Computed values

UPt2Si [Cmcm]
functional: r2SCAN
cell volume per atom: 18 Å³/atom

GaY2As [Cmcm]
functional: r²SCAN+rVV10
K_0: 77 GPa

Al2CdSe4 [Fd-3m]
functional: r2SCAN
K_0: 71 GPa
observed: Al2CdSe4 (defect chalcopyrite, I-4): bulk modulus 52.1 GPa (second-order Birch-Murnaghan fit, high-pressure X-ray diffraction)

LuTlS2 [R-3m]
functional: r2SCAN
cell volume per atom: 25 Å³/atom

CuLiO [I4/mmm]
functional: r2SCAN
ρ: 4.25 g/cm^3
decomposition energy ΔE_d (compound minus competing phases): -8 meV/atom
crystal binding energy relative to isolated atoms: 4.06 eV atom⁻¹

IrBiBa2O6 [R-3], (0001) face
functional: r2SCAN
surface energy σ: 0.6 J/m²

ordered AgInSe1.5S0.5 [C2], O_i center
functional: r²SCAN+rVV10, against HSE06's band edges
donor ionisation energy (E_C − E_D): 0.98 eV
acceptor ionization energy ΔE_A from the valence band edge: 0.90 eV
depth ΔE of the deepest defect level from the closer of E_c and E_v: 0.26 eV

Ag3Pd3Sc2 [P63/mmc]
functional: r2SCAN
heat of formation: -0.5 eV atom⁻¹

Mg3Pt3Zn2 [Immm], temperature: 1600
functional: PET-MAD, by classical dynamics
average linear CTE (300–1600 K, MD with a universal MLIP): 23.7 10⁻⁶/K

LiPd3 [Pm-3m]
functional: r2SCAN
heat of formation: -0.2 eV atom⁻¹

HfCa2O4 [Pbca]
functional: a hybrid's calculation of manganese's light (HSE06 ΔSCF on r²SCAN+U's structure, scaled to measurement)
emission energy E_em of Mn²⁺: 2.087 eV

CeNiC2 [Amm2]
functional: r2SCAN
heat of formation: -0.3 eV atom⁻¹

ordered HgTe0.25S0.75 [Pmn21], (100) face
functional: r²SCAN+rVV10
surface energy σ: 0.2 J/m²

RhMgSc4 [F-43m]
functional: r2SCAN
ρ: 3.83 g/cm^3
decomposition energy ΔE_d (compound minus competing phases): 19 meV/atom
crystal binding energy relative to isolated atoms: 4.25 eV atom⁻¹
DOS at the Fermi level: 1.03 per eV per atom

BaGd2CuO5 [Pnma]
functional: r2SCAN
modulus of elasticity in shear: 65 GPa
Young's modulus: 167 GPa

V3BiO9 [C2221]
functional: r2SCAN
ρ: 4.22 g/cm^3
decomposition energy ΔE_d (compound minus competing phases): 45 meV/atom
crystal binding energy relative to isolated atoms: 5.49 eV atom⁻¹